Simulation summary

Ge4SSe2Te [Cmmm] by r2SCAN => mean atomic volume 23 A^3/atom
cubic Sr2RuH6 [No. 225] by optB88-vdW => mean atomic volume 12 A^3/atom; vs expt.: volume 12.19 Å³/atom (diffraction)
MoSi2-type Au2Al, +1% biaxial strain in the (110) plane by EAM (force field) => mean atomic volume 18 A^3/atom
rhombohedral ordered In0.5Al0.5ScSb2 [No. 160] by PBEsol => mean atomic volume 33 A^3/atom
tetragonal CaZn4 [No. 139] by r2SCAN => mean atomic volume 18 A^3/atom
tetragonal TaMoN [No. 129] by HSE06 => mean atomic volume 12 A^3/atom; vs expt.: volume 12.34 Å³/atom (diffraction)
orthorhombic NbVB2 [No. 38] by vdW-DF3-opt1 => mean atomic volume 10 A^3/atom
cubic Sc6Ga2N [No. 225] by LDA => mean atomic volume 18 A^3/atom
InGa2P2Sb [Cm] by PBEsol => mean atomic volume 24 A^3/atom
orthorhombic YAlC [No. 63] by OFR2 => mean atomic volume 16 A^3/atom
pyrochlore yttrium hafnate [No. 227] by SevenNet-l3i5 (machine-learned potential) => mean atomic volume 13 A^3/atom
hexagonal Cd3SeC3 [No. 187] by PBEsol => mean atomic volume 16 A^3/atom
orthorhombic PdNi2AgSn2 [No. 65] by HSE06 => mean atomic volume 18 A^3/atom
monoclinic MgAuF4 [No. 14] by HSE06 => mean atomic volume 13 A^3/atom
tetragonal SrMgPd6 [No. 123] by SOGGA => mean atomic volume 16 A^3/atom
BaSrPdGa [R3m], at 2 GPa by HSE06 => mean atomic volume 34 A^3/atom
monoclinic AlIn2BNP3 [No. 8] by MACE-MPA-0 (machine-learned potential) => mean atomic volume 18 A^3/atom
monoclinic LaYTl2S4 [No. 10] by BEEF-vdW => mean atomic volume 29 A^3/atom
Ti3MnFe2 [P4/mmm], at 8 GPa by PET-OMat-S (machine-learned potential) => mean atomic volume 12 A^3/atom
rhombohedral In4BN2Sb3 [No. 160] by PET-OMat-S (machine-learned potential) => mean atomic volume 23 A^3/atom
Mg3ZrRh4 [P4/mmm] by MACE-MPA-0 (machine-learned potential) => mean atomic volume 16 A^3/atom
CdSnN2 [R-3m] by MACE-MPA-0 (machine-learned potential) => mean atomic volume 13 A^3/atom
orthorhombic NbWSiP [No. 44] by LDA => mean atomic volume 15 A^3/atom
tetragonal MnAl2 [No. 123] by PET-OMat-S (machine-learned potential) => mean atomic volume 16 A^3/atom
rhombohedral ordered Ge0.6Sn0.4S0.6Se0.4 [No. 160], at 2 GPa by PBEsol => mean atomic volume 21 A^3/atom
tetragonal ScAl2Si [No. 139] by PBEsol => mean atomic volume 16 A^3/atom
tetragonal Mg2AuGaSe4 [No. 121], at 4 GPa by PET-OMat-S+D3(BJ) (machine-learned potential) => mean atomic volume 24 A^3/atom
tetragonal TiMo2Ga [No. 123] by PBEsol => mean atomic volume 15 A^3/atom
rhombohedral In3B2P4Sb [No. 160] by PBEsol => mean atomic volume 19 A^3/atom
orthorhombic platinum [No. 63] by LDA => mean atomic volume 15 A^3/atom; vs expt.: Pt (Fm-3m): volume 15.08 Å³/atom (diffraction)
monoclinic LaCS [No. 12] by r2SCAN => mean atomic volume 22 A^3/atom
rocksalt indium(II) selenide [No. 225] by PBEsol => mean atomic volume 24 A^3/atom